Calculated properties

VNiB (space group Pnma) was studied in r2SCAN, where its magnetic moment equals 0.00 μB/atom.
Within r2SCAN+D4, Y3N2 (space group R-3m) is found to have a bulk modulus of 102 GPa.
Within r2SCAN+rVV10, CsRbMgCd$_2$Te$_4$ (space group Pbam, orthorhombic) is found to have a volume of 36.7 Å³/atom.
Ra$_4$PdPt$_4$Cd (space group C2/m, monoclinic) was studied in anisotropic Eliashberg theory in r2SCAN, where its superconducting temperature by anisotropic Eliashberg theory in r2SCAN equals 0.0 K.
Within r2SCAN+rVV10, ScHf$_3$Zr$_2$CuTe$_2$ (space group Amm2, orthorhombic) is found to have a bulk modulus of 118 GPa.
Within HSE06, Sc$_2$Cu$_3$Sb$_3$ (space group Imm2, orthorhombic) is found to have a theoretical band gap of 0.00 eV.
Within r2SCAN, PtZn$_4$ (space group Cm, monoclinic) is found to have a formation energy of -0.35 eV/atom.
The (1 0 1) face of HfGeSe$_3$ (space group Pnma, orthorhombic) was studied in r2SCAN+rVV10, where its surface energy equals 0.21 J/m2.
LiCuAl$_7$O$_{14}$H$_5$ (space group R3m, rhombohedral) was studied in r2SCAN, where its static dielectric constant equals 48.0.
Within r2SCAN+rVV10, MgSb$_2$I$_2$ (space group R-3m, rhombohedral) is found to have a bulk modulus of 19 GPa.
Within r2SCAN+rVV10, InSnGeAs (space group R3m, rhombohedral) is found to have a bulk modulus of 58 GPa.
TiV$_2$O$_7$ (space group Pa-3, cubic) was studied in r2SCAN, where its bulk modulus equals 68 GPa.
Within r2SCAN, the (1 0 1) face of NdPdSb$_2$ (space group P4/nmm, tetragonal) is found to have a work function of 4.52 eV.
NaLi$_5$Zn$_3$S$_6$ (space group P31m, trigonal) was studied in r2SCAN, of the electrons alone, at long wavelengths, where its birefringence equals 0.076 and its refractive index equals 2.123.
TiSi2O6 (space group C2/c) was studied in HSE06, where its magnetic moment equals 0.00 μB/atom.
La$_2$W$_2$O$_9$ (space group I2$_1$3, cubic) was studied in r2SCAN, where its volume equals 13.0 Å³/atom. Measurements on La2W2O9 (P-1) find a volume of 13.37 Å³/atom (293 K, diffraction).